{"formula": "PbSi2C2Sn", "sg": "P3m1, No. 156", "xc": "rev-vdW-DF2", "cell volume per atom [Å³ per atom]": 16.7}
{"formula": "TaZn2", "sg": "Cmmm, No. 65", "xc": "MACE-MPA-0 (machine-learned potential)", "cell volume per atom [Å³ per atom]": 15.5}
{"formula": "2H-MoTe2", "case": "[11-20] axis strained uniaxially by +1%", "experimental value": "unstrained MoTe2 (P63/mmc): volume = 24.96 Å³/atom (diffraction)", "xc": "r2SCAN+rVV10", "cell volume per atom [Å³ per atom]": 25.9}
{"formula": "HfTiMo2Si8", "sg": "Pm", "xc": "PBEsol", "cell volume per atom [Å³ per atom]": 14.5}
{"formula": "TiMo", "sg": "Cmmm", "xc": "PBEsol", "cell volume per atom [Å³ per atom]": 15.4}
{"formula": "Pb2ZrTiO6", "sg": "P4/mmm, No. 123", "case": "under 9 GPa pressure", "xc": "PET-OMat-S (machine-learned potential)", "cell volume per atom [Å³ per atom]": 13.0}
{"formula": "HgSnBi2", "sg": "R3m, No. 160", "xc": "PET-MAD-S 1.6 (machine-learned potential)", "cell volume per atom [Å³ per atom]": 38.5}
{"formula": "CdBe4SSe4", "sg": "Imm2, No. 44", "xc": "PET-MAD-S 1.6 (machine-learned potential)", "cell volume per atom [Å³ per atom]": 18.5}
{"formula": "antiferrodistortive SrTiO3", "case": "biaxially strained by -3.6% in the (001) plane", "experimental value": "unstrained SrTiO3 (I4/mcm): volume = 11.84 Å³/atom (diffraction)", "xc": "PBE", "cell volume per atom [Å³ per atom]": 11.7}
{"formula": "ZrSi2N4", "sg": "R3m", "case": "+1.2% biaxial strain in the (0001) plane", "xc": "GFN1-xTB (tight binding)", "remark": "doubtful: it relaxed to a cell whose proportions differ from the given one's by over 8%", "cell volume per atom [Å³ per atom]": 10.3}
{"formula": "CdI2-type SnSe2", "experimental value": "volume = 25.64 Å³/atom (diffraction)", "xc": "PET-OMAD-S+D3(BJ) (machine-learned potential)", "cell volume per atom [Å³ per atom]": 23.3}
{"formula": "MnOTe", "sg": "Imm2, No. 44", "xc": "MACE-MPA-0 (machine-learned potential)", "remark": "doubtful", "cell volume per atom [Å³ per atom]": 24.1}
{"formula": "Cu2InAlO4", "sg": "P2/m, No. 10", "xc": "PBEsol", "cell volume per atom [Å³ per atom]": 11.7}
{"formula": "Hg2SSe", "sg": "P3m1", "xc": "PBEsol", "cell volume per atom [Å³ per atom]": 27.3}
{"formula": "B20 NiSi", "sg": "P213", "case": "+2.4% biaxial strain in the (001) plane", "experimental value": "unstrained NiSi (Pnma): volume = 12.15 Å³/atom (diffraction)", "xc": "PBEsol", "cell volume per atom [Å³ per atom]": 11.3}
{"formula": "ZrO2", "sg": "P4_2/nmc, No. 137", "experimental value": "volume = 11.16 Å³/atom (diffraction)", "xc": "PBEsol", "cell volume per atom [Å³ per atom]": 11.2}
{"formula": "V3Hf2Ta3C8", "sg": "Pm, No. 6", "xc": "PET-OMAD-S (machine-learned potential)", "cell volume per atom [Å³ per atom]": 10.5}
{"formula": "YCoPb5", "sg": "P4/mmm", "xc": "PBE", "cell volume per atom [Å³ per atom]": 26.9}
{"formula": "γ-Si3N4", "sg": "Fd-3m", "experimental value": "Si3N4 (P63/m): volume = 10.42 Å³/atom (diffraction)", "xc": "vdW-DF", "cell volume per atom [Å³ per atom]": 8.7}
{"formula": "CuAu-ordered InGaSb2", "case": "biaxially strained by -1% in the (001) plane", "xc": "PBE", "cell volume per atom [Å³ per atom]": 33.3}
{"formula": "MgGeAs2", "sg": "Pna2_1, No. 33", "xc": "PBEsol", "cell volume per atom [Å³ per atom]": 24.7}
{"formula": "Hf3Al3C5", "sg": "P6_3/mmc, No. 194", "case": "biaxially strained by +2% in the (10-10) plane", "xc": "SevenNet-l3i5 (machine-learned potential)", "cell volume per atom [Å³ per atom]": 12.3}
{"formula": "VHfZrNbO8", "sg": "I-4, No. 82", "case": "under 1.5 GPa pressure", "xc": "PBEsol", "cell volume per atom [Å³ per atom]": 10.6}
{"formula": "Ru5Pt3Ag2", "sg": "Cmmm, No. 65", "case": "[100] axis strained uniaxially by -1.5%", "xc": "PBE", "cell volume per atom [Å³ per atom]": 15.0}